Computed values

When tetragonal Ga4CoMn3Y2 (#115) is calculated with PET-OMat-S (machine-learned potential) (remark: not the ground state), the bulk modulus is 89 GPa.

When monoclinic Ni2Co (#12) (ε_[010] = -3%, uniaxial) is calculated with DFT-PBEsol, the density of states within about 0.2 eV of the Fermi level is 1.066 states/eV per atom, the spin polarisation near the Fermi level is -71.10 %, the largest spin moment on one atom is 1.653 μB, the energy relative to the unstrained cell is 5.792 meV/atom and the uniaxial stress, positive in tension is -5.692 GPa.

We ran MGGAC on Au2AlInS4 (P2221) (on the lattice of Au2ScInS4) and found that its calculated smallest direct gap is 1.474 eV.

Experiment gives V3B2 (P4/mbm) a band gap of 0 eV (metallic, no gap). When tetragonal V3B2 (#127) is calculated with DFT-HSE06, the calculated band gap is 0.00 eV.

As measured, MoSe2 (P-6m2) has an optical gap of 1.64 eV (film, 1 layer, 12 K, micro-photoluminescence). We ran DD-RSH-CAM on hexagonal MoSe2 (#187) (at 0.5 gigapascals) and found that its calculated band gap is 1.80 eV.

We ran DFT-PBEsol on tetragonal In2GaFe5 (#123) (at 20 gigapascals) (remark: doubtful: it relaxed to a cell whose proportions differ from the given one's by over 8%) and found that its density of states within about 0.4 eV of the Fermi level is 1.069 states/eV per atom, its spin polarisation near the Fermi level is -36.63 % and its largest spin moment on one atom is 2.546 μB.

When tetragonal TaRuPb2O6 (#123) (+2% (110) biaxial strain) is calculated with DFT-HSE06, the calculated band gap is 0.00 eV.

We ran DFT-r2SCAN on layered LiCrO2 (R-3m) (-1.6% uniaxial strain along [0001]) (remark: not the ground state) and found that its mean electron mass is 1.17 m_e.

We ran rMS-RPBEl on trigonal Sn4TiS10 (#164) and found that its calculated smallest direct gap is 0.873 eV.

We ran DFT-r2SCAN on monoclinic Hf5LaN4 (#12) and found that its density of states within about 0.2 eV of the Fermi level is 0.376 states/eV per atom.

We ran HSE12s on orthorhombic Bi2Ti3Sb (#63) and found that its calculated band gap is 0.00 eV.

We ran DFT-PBEsol on monoclinic HgCdBeSe3 (#8) (remark: without LO-TO splitting) and found that its top optical phonon is 488 cm-1.

When rhombohedral Sn3CoAu3 (#148) is calculated with PET-OMat-S (machine-learned potential), the elastic constant C11 is 58.16 GPa, the elastic constant C12 is 108.4 GPa, the elastic constant C13 is 58.93 GPa, the elastic constant C33 is 109.5 GPa and the elastic constant C44 is 9.05 GPa.

We ran DFT-PBEsol on trigonal Sn2CaS3 (#164) and found that its shear modulus (Hill average) is 33.68 GPa, its Young's modulus (Hill average) is 85.50 GPa, its elastic constant C11 is 102.1 GPa, its elastic constant C12 is 33.34 GPa and its elastic constant C13 is 47.78 GPa.

We ran SG4 on trigonal InScSe2 (#164) and found that its shear modulus (Hill average) is 22.22 GPa, its Young's modulus (Hill average) is 57.49 GPa, its elastic constant C11 is 76.02 GPa, its elastic constant C12 is 26.84 GPa, its elastic constant C13 is 29.53 GPa and its elastic constant C33 is 96.76 GPa.

When Ga4Al2PSb5 (P3m1) (+2.25% uniaxial strain along [1-100]) is calculated with DFT-r2SCAN, the mean transverse strain is -0.468 %.

We ran vdW-DF2 on rhombohedral Y2AsPO6 (#160) and found that its calculated smallest direct gap is 3.575 eV.

We ran MACE-MPA-0 (machine-learned potential) on Sr2Ni2SnSi3 (Cm) (-0.75% uniaxial strain along [100]) and found that its energy relative to the unstrained cell is 0.362 meV/atom and its uniaxial stress, positive in tension is -0.773 GPa.

When monoclinic Cu5Rh (#10) is calculated with DFT-r2SCAN, the net moment is 0.07 μB/atom.

When hexagonal InNi4Pt (#187) is calculated with DFT-r2SCAN (remark: doubtful: it includes the strain energy of another functional's geometry), the energy of formation is 0.04 eV/atom.

We ran MACE-MPA-0 (machine-learned potential) on cubic Cu7Nb (#225) and found that its lowest optical phonon at the zone centre (negative if imaginary) is 51.62 cm⁻¹.

We ran rev-vdW-DF2 on HfZr2Se6 (P-31c) (+2% biaxial strain in the (0001) plane) (remark: doubtful: the gap is so narrow that the bands may be inverted) and found that its mean electron mass is 0.52 m_e.

When thiourea phase I (CH4N2S) is calculated with PBEsol+D3, the calculated smallest direct gap is 3.337 eV.

We ran DFT-r2SCAN on rhombohedral Ga3In3PAs5 (#146) (ε_[0001] = -1%, uniaxial) and found that its lattice constant a is 7.157 Å, its lattice constant c is 20.27 Å, its density is 5.314 g/cm³, its mean distance to the nearest neighbour is 2.488 Å, its shortest distance from P to its first shell of neighbours is 2.438 Å and its longest distance from P to its first shell of neighbours is 2.565 Å.

When monoclinic CrPSe4 (#12) is calculated with BEEF-vdW, the density of states within about 0.2 eV of the Fermi level is 0.397 states/eV per atom, the spin polarisation near the Fermi level is 38.38 % and the largest spin moment on one atom is 2.623 μB.

We ran DFT-PBEsol on tetragonal Zn3AuPt4 (#139) and found that its energy of formation is -0.41 eV/atom.

When VSb3N5 (Cm) is calculated with PBEsol+DMFT, the largest lasting moment of a d shell in the paramagnet is 0.044 μB, the largest instantaneous moment of a d shell is 1.584 μB and the mass enhancement of the quasiparticles is 1.020.

When rhombohedral HgPtF6 (#148) (ε_[0001] = -1.6%, uniaxial) is calculated with SevenNet-0 (machine-learned potential), the volume is 15.0 Å³/atom.

When tetragonal PdLaGeN (#129) is calculated with PET-OMat-S (machine-learned potential), the bulk modulus is 117 GPa.

We ran DFT (LDA) on rhombohedral IrSr2Ge (#160) (remark: without LO-TO splitting) and found that its top optical phonon is 238 cm-1.

When trigonal Cr3Ta2C2N3 (#156) is calculated with DFT-r2SCAN, the energy of formation is -0.45 eV/atom.

We ran DFT-PBEsol on W2Nb2C3 (C2/m) and found that its volume is 11.7 Å³/atom.